At the r²SCAN level, NaSbTe2 in R-3m shows an electronic permittivity by r2SCAN of 14.20.
At the r²SCAN level, GeLiMg2P3 in Cc shows a calculated band gap of 0.77 eV.
At the HSE06 level, Ba2InSb3Te in Cm shows a calculated least direct gap of 0.48 eV.
According to r²SCAN, BMgRh in Pnma has a bulk modulus of 154 GPa.
According to full matrix elements in PBEsol, on HSE06's bands, molybdenite (moly disulfide) in P6_3/mmc (carriers: electrons) has an electron mobility from full matrix elements of 130 cm²/(V s).
According to r²SCAN, FN2Ti2 in I4/mmm has a formation energy of -2.34 eV per atom.
According to r2SCAN+U, HfTiO4 in I41/amd has a bulk modulus of 212 GPa. When HfTiO4 (columbite-type (alpha-PbO2), disordered cations, Pbcn) is measured, the bulk modulus is 147 GPa (ceramic, 300 K, high-pressure x-ray diffraction).
At the r²SCAN level, Li2Se3Ta2Te in P3m1 (temperature: 300) shows a lattice thermal conductivity in its best direction at 300 K by the Boltzmann equation in r2SCAN of 8.28 W/(m K), a mean lattice thermal conductivity with one isotope of each element at 300 K by the Boltzmann equation in r2SCAN of 6.12 W/(m K), a share of the heat-carrying phonons' scattering that is by four-phonon collisions at 300 K by the Boltzmann equation in r2SCAN of 6.9 %, a free path beyond which half of the heat is carried at 300 K by the Boltzmann equation in r2SCAN of 26.7 nm, a lattice thermal conductivity along a at 300 K by the Boltzmann equation in r2SCAN of 8.28 W/(m K) and a lattice thermal conductivity along b at 300 K by the Boltzmann equation in r2SCAN of 8.28 W/(m K).